compound	space group	case	method	remark	result	experiment
orthorhombic Hf1 Si4 Ta3	Pmm2	-	SCAN	doubtful: it includes the strain energy of another functional's geometry	formation enthalpy -0.25 eV atom⁻¹	-
wurtzite ZnSe	P63mc	+3% biaxial strain in the (0001) plane	PET-MAD-S 1.6 (machine-learned potential)	-	cell volume per atom 23.8 Å³ per atom	unstrained ZnSe (P63mc): volume 22.39 Å³/atom (diffraction)
orthorhombic ordered Sn0.25Ge0.75O2	Pmmm	(001)-plane biaxial strain: +1.5%	PET-MAD-S 1.6 (machine-learned potential)	-	cell volume per atom 10.3 Å³ per atom	-
TiTaW2	P-3m1	+1% uniaxial strain along [11-20]	EAM (force field)	-	elastic strain energy 1.403 meV atom⁻¹; uniaxial stress σ (positive in tension) 2.695 GPa	-
tetragonal As1 Ba1 F1 Zn1	P4/nmm	-	HSE06@PBE	-	theoretical direct band gap 0.954 eV	-
Ru5Co	P-3m1	-3% biaxial strain in the (0001) plane	GGA-PBE	-	lattice parameter a 2.623 Å; cell parameter along the c axis 25.69 Å; density 12.24 g/cc; nearest-neighbor distance averaged over all atoms 2.593 Å; distance from cobalt to the closest atom in its first coordination shell 2.563 Å; longest center-to-vertex distance in the Co coordination polyhedron 2.623 Å	-
Zr3Te2S	R32	-0.8% biaxial strain in the (0001) plane	GGA-PBE	-	elastic strain energy 1.540 meV atom⁻¹; average of the two in-plane principal stresses (tension taken as positive) -1.220 GPa	-
tetragonal Ca1 O2 Sn1	P4mm	-	PBE0@PBE	-	theoretical band gap 2.90 eV	-
tetragonal ZrSe2 (zirconium(IV) selenide)	P4_2/nmc	-	HSE06	-	theoretical band gap 1.14 eV	ZrSe2 (P-3m1): band gap 1.12 eV (single crystal, optical absorption)
GeSi3	P-4m2	-	RPBE	-	theoretical band gap 0.48 eV	-
ZrO2	P42/nmc	-	GGA-PBE	doubtful	hole eff. mass (directional harmonic avg.) 1.531 m_0	-
tetragonal Al1 Cd1 Te4 Tl1	I-4	-	GGA-PBE	-	theoretical band gap 0.46 eV	-